Calculated properties

crystal	symmetry	case	observed	theory	remark	EA [eV]
(11-20)-oriented trigonal Mg3Bi2 surface	-	t_film = 9.4 Å	-	revPBE+D3(BJ)	-	3.7
BiSbTe3	P21/m	two-dimensional (2D) nanosheet, layer number N = 1	-	PBE+D3(BJ)	-	4.2
(100)-oriented GeSi5 surface	Imm2	slab thickness 3.9 Å, H-passivated	-	DFT (LDA)	-	3.2
WMo2AlN4	Cm	(010) surface, 6.2 Å film	-	DFT-PBE	-	3.8
LiBeP	P4/nmm	(100) surface, 9.0 Å film	-	DFT-PBE	-	3.1
CrI3	-	two-dimensional (2D) nanosheet	-	DFT-HSE06	-	4.5
(010)-oriented TiSiN2O surface	Cc	t_film = 11.6 Å	-	DFT-HSE06	-	3.0
Al5Ga3Te4Se4	-	two-dimensional (2D) nanosheet	-	DFT-PBE	doubtful	3.8
alpha-quartz GeO2	P3221	(0001) surface, 7.5 Å film	-	DFT-PBE	-	5.1
Sb2Se3	Pnma	two-dimensional (2D) nanosheet, layer number N = 1	Sb2Se3 (Pnma): electron affinity 4.15 eV	PBE+D3(BJ)	-	4.4
SnPb3O4	I4mm	two-dimensional (2D) nanosheet, layer number N = 1	-	rVV10	doubtful	2.2
(010)-oriented InGaS3 surface	Cc	t_film = 13.3 Å	-	HSE06@PBE	-	4.1
(110)-oriented NaCl-type CaSe surface	-	t_film = 12.5 Å	CaSe (Fm-3m): electron affinity 2.32 eV (temperature dependence of conductivity and thermionic emission)	rVV10	-	2.7
(010)-oriented InGa2P3 surface	Imm2	t_film = 5.9 Å	-	DFT-PBEsol	-	5.2
GaS	-	neutral S vacancy in a sheet, 36-atom cell	-	PBE+D3(BJ)	-	4.8
M-YTaO4	C2/c	(010) surface, 5.5 Å film	-	revTPSS	-	2.8
(010)-oriented Ge2SiN4 surface	P21/m	t_film = 6.1 Å	-	HSE06@PBE	-	4.5
PbS	P63mc	(10-10) surface, 10.7 Å film	PbS (Fm-3m): electron affinity 4.6 eV (300 K)	DFT-r2SCAN	-	4.0
(001)-oriented MgSiO3 surface	C2/m	t_film = 16.5 Å	-	revPBE	-	2.9
(110)-oriented InP surface	-	t_film = 6.3 Å	electron affinity 4.38 eV (single crystal, (110) face, photoelectric threshold minus gap)	DFT-PBE	-	4.5
(0001)-oriented β-Si3N4 surface	P63/m	t_film = 7.3 Å	Si3N4 (amorphous): electron affinity 2.1 eV	DFT (LDA)	-	4.2
Lu2Si2O7	C2/m	(110) surface, 10.6 Å film	-	HSE06@PBE	-	2.1
(10-10)-oriented wurtzite AlAs surface	-	t_film = 3.5 Å	AlAs (F-43m): electron affinity 3.5 eV (approximate value)	LAK	-	2.9
CaCdBr4	P2/m	two-dimensional (2D) nanosheet, N = 2 layers	-	PBE+D3(BJ)	-	4.1